DFT results

Al2B3N5 [#8] by DFT-PBE -> calculated direct gap Eg,dir 3.031 eV
pyrochlore Gd2Mo2O7, +1% strain along [001], no Poisson relaxation by DFT-PBEsol -> net spin moment 1.64 Bohr magnetons per atom; vs experiment: unstrained Gd2Mo2O7 (cubic pyrochlore, Fd-3m): saturation moment per atom 1.436 μB (powder, 2.5 K, magnetisation)
ordered Mg0.375Zn0.625O [#156], shear strain of +1.5% between the [11-20] and [0001] directions by GLLB-SC -> calculated band gap 3.22 eV
Y2Sc2GaN5 [#160], -1% (0001) biaxial strain by DFT-PBEsol -> volume 11.9 A^3/atom
rock-salt AgCl, starting from the P21/m structure by DFT (LDA) -> energy relative to the rock-salt phase 0.01 meV per atom
TiNiSi4 [#38], pressure: 8 GPa by DFT-r2SCAN -> electronic density of states near the Fermi level (within about 0.2 eV) 0.508 states/eV per atom
NbMoSSe3 [#156], under uniaxial strain of +1% in the [1-100] direction by GFN1-xTB (tight binding) -> volume 18.4 A^3/atom
CaSrSn2O6 [#121] by DFT-PBE -> electron effective mass m* 0.29 m_e